Computed values

[PBEsol] Li2InBi in Fm-3m, at 2 GPa: lattice parameter along the a axis = 6.867 angstrom, mass per unit volume = 6.927 g/cm³, average nearest-neighbor distance = 2.973 angstrom, average Bi-site bond length (8 nearest neighbors) = 2.973 angstrom
[PBE] ordered Si0.5Ge0.5 in Cm, -1.6% biaxial strain in the (001) plane: lattice parameter along the a axis = 20.69 angstrom, b = 3.908 angstrom, c lattice constant = 6.758 angstrom, mass per unit volume = 3.886 g/cm³, average nearest-neighbor distance = 2.390 angstrom, minimum distance from Si to its nearest neighbors = 2.359 angstrom
[rev-vdW-DF2] Bi2RuFeO6 in Pmm2, +0.5% biaxial strain in the (100) plane (remark: doubtful): lattice parameter along the a axis = 3.789 angstrom, b = 7.618 angstrom, c lattice constant = 4.654 angstrom, mass per unit volume = 8.293 g/cm³, average nearest-neighbor distance = 1.999 angstrom, minimum distance from O to its nearest neighbors = 1.844 angstrom
[r²SCAN] YScV2Si4S4 in I4mm, +0.8% biaxial strain in the (001) plane: lattice parameter along the a axis = 4.968 angstrom, c lattice constant = 15.81 angstrom, mass per unit volume = 4.054 g/cm³, average nearest-neighbor distance = 2.564 angstrom, minimum distance from Si to its nearest neighbors = 2.470 angstrom, maximum first-shell Si–neighbour separation r_max = 2.628 angstrom
[PBEsol] FeMnCdPb in P4mm, at 1.5 GPa: lattice parameter along the a axis = 3.382 angstrom, c lattice constant = 5.976 angstrom, mass per unit volume = 10.46 g/cm³, average nearest-neighbor distance = 2.794 angstrom, minimum distance from Pb to its nearest neighbors = 2.818 angstrom, maximum first-shell Pb–neighbour separation r_max = 3.382 angstrom
[PBE+D3(BJ)] diarsenic triselenide in C2/m, +2% biaxial strain in the (100) plane: lattice parameter along the a axis = 13.12 angstrom, b = 3.823 angstrom, c lattice constant = 9.466 angstrom, mass per unit volume = 5.451 g/cm³, average nearest-neighbor distance = 2.534 angstrom, minimum distance from Se to its nearest neighbors = 2.454 angstrom; vs measured: As2Se3 (C2/m): a = 13.37, b = 3.73, c = 9.31 Å (powder, diffraction, on the paper's own axes); unstrained As2Se3 (amorphous): density = 4.62 g/cm³ (bulk glass)
[PBEsol] IrAl5 in R-3c, +0.8% biaxial strain in the (0001) plane: lattice parameter along the a axis = 4.709 angstrom, c lattice constant = 28.18 angstrom, mass per unit volume = 6.023 g/cm³, average nearest-neighbor distance = 2.702 angstrom, minimum distance from Ir to its nearest neighbors = 2.720 angstrom, maximum first-shell Ir–neighbour separation r_max = 2.814 angstrom
[PBE] ordered Ta0.5Nb0.5N in Pmm2, Pmm2 order with 50% unlike pairs: lattice parameter along the a axis = 2.890 angstrom, b = 2.957 angstrom, c lattice constant = 15.36 angstrom, mass per unit volume = 11.45 g/cm³, average nearest-neighbor distance = 2.228 angstrom
[PBE] ZnIn2SnO6 in P-6m2, at 4.5 GPa: lattice parameter along the a axis = 3.523 angstrom, c lattice constant = 11.87 angstrom, mass per unit volume = 6.634 g/cm³, average nearest-neighbor distance = 2.042 angstrom, minimum distance from Sn to its nearest neighbors = 1.977 angstrom, maximum first-shell Sn–neighbour separation r_max = 2.034 angstrom
[rev-vdW-DF2] GeSb2Se2Te2, sheet: lattice parameter along the a axis = 4.125 angstrom, average nearest-neighbor distance = 2.868 angstrom, thickness d from the bottommost to the topmost atom = 10.75 angstrom
[PBEsol] Tl6NI3 in Fm-3m: lattice parameter along the a axis = 11.62 angstrom, mass per unit volume = 6.866 g/cm³, average nearest-neighbor distance = 2.919 angstrom
[PBEsol] cubic barium lead oxide in Pm-3m: lattice parameter along the a axis = 4.294 angstrom, mass per unit volume = 8.232 g/cm³, average nearest-neighbor distance = 2.325 angstrom; vs measured: a = 4.273 Å (cubic perovskite), density = 8.3 g/cm³ (perovskite)